Crystal & Space group & System & experimental value & Method & Remark & Result \\
\hline
antifluorite Na₂Te & - & - & formation enthalpy -349.4 kJ/mol, or -1.207 eV/atom (298 K) & revPBE & - & formation energy from the elements -0.95 eV atom⁻¹ \\
CuAl2-type FeGe₂ & - & - & - & optB86b-vdW & in its own antiferromagnetic order & net magnetic moment μ 0.00 μB/atom \\
Cr2N & P-31m & - & a = 4.76, c = 4.438 Å (hexagonal) & rVV10 & - & cell length a 4.802 Å; unit-cell parameter c 4.501 Å \\
delafossite CuFeO₂ & - & - & highest zone-centre phonon 692 cm⁻¹ (delafossite 3R rhombohedral, single crystal, 300 K, polarized micro-Raman) & DFT (LDA) & without LO-TO splitting & highest phonon wavenumber at q = 0 (without LO–TO splitting) 705 cm^-1 \\
monoclinic PbCrO₄ & - & - & bulk modulus 57 GPa (powder, 295 K, X-ray diffraction in a diamond cell) & rVV10 & - & bulk elastic modulus 55 GPa \\
rock-salt RbCl & - & - & longitudinal speed of sound 3.077 km/s (isotropic speed), transverse speed of sound 1.658 km/s (rock salt, 298 K, Hill average of single-crystal elastic constants, ultrasonic pulse), Debye temperature 165 K (calorimetric, limit T to 0 K) & RPBE & - & longitudinal sound speed 2.84 km/s; shear wave velocity 1.63 km/s; T_D 155 K \\
BaMnO₃ & P6₃mc & - & BaMnO3 (P63/mmc): volume 13.54 Å³/atom (diffraction) & DFT-PBEsol & - & V/N 13.1 Å^3/atom \\
half-Heusler MnNiSb & F4̄3m & - & volume 17.23 Å³/atom (diffraction) & DFT-HSE06 & - & V/N 17.4 Å^3/atom \\
ZrCl₄ & P2/c & - & formation enthalpy -230 kcal/mol, or -1.99 eV/atom (298 K) & vdW-DF2 & - & formation energy from the elements -2.11 eV atom⁻¹ \\
A15 V₃Ga & Pm3̄n & - & - & r²SCANh & in its own antiferromagnetic order & net magnetic moment μ 0.00 μB/atom \\
Mn₃Ta₂O₈ & I4₁/a & - & - & PBE0 & - & formation energy from the elements -2.53 eV atom⁻¹ \\
TbN & Fm3̄m & - & volume 15.01 Å³/atom (diffraction) & r²SCAN+rVV10 & - & V/N 14.8 Å^3/atom \\
CaTe₂O₅ & P2₁/c & - & - & DFT-HSE06 & - & optical dielectric constant 3.28 \\
Fe₂GeO₄ & Fd3̄m & - & - & vdW-DF-cx & - & net magnetic moment μ 1.14 μB/atom \\
Ni2HfGa & Fm-3m & - & - & PBE0 & - & formation energy from the elements -0.58 eV atom⁻¹ \\
CsCl-type CsAu & - & - & optical gap 2.5 eV (strong excitonic absorption threshold, weaker absorption at lower energies, optical absorption) & RPBE & - & calculated E_g 1.44 eV \\
ilmenite NiTiO₃ & R3̄ & - & - & HSEsol & - & calculated E_g 4.24 eV \\
alpha-Sr₃(PO₄)₂ & - & - & formation enthalpy -985.4 kcal/mol (298 K) & PBE+D3 & - & formation energy from the elements -2.99 eV atom⁻¹ \\
L21 Rh₂CuSn & - & - & volume 14.51 Å³/atom (diffraction) & PBE0 & - & V/N 14.5 Å^3/atom \\
cryolite (Na₃AlF₆) & - & - & - & AM05 & - & calculated lowest direct bandgap 6.89 eV \\
NaInTe2 & I4/mcm & on the r2SCAN+rVV10 structure & - & LAK & - & calculated lowest direct bandgap 1.38 eV \\
Mo2N & I41/amd & - & formation enthalpy -81.89 kJ/mol, or -0.2829 eV/atom (powder, 298 K, combustion calorimetry) & r²SCAN+D4 & - & formation energy from the elements -0.37 eV atom⁻¹ \\
LaIr2 & Fd-3m & - & a = 7.688 Å (C15 Cu2Mg type) & LAK & - & cell length a 7.797 Å \\
Pb₂V₂O₅(SeO₃)₂ & P1̄ & on the r2SCAN structure & - & PBE0 & - & calculated lowest direct bandgap 4.45 eV \\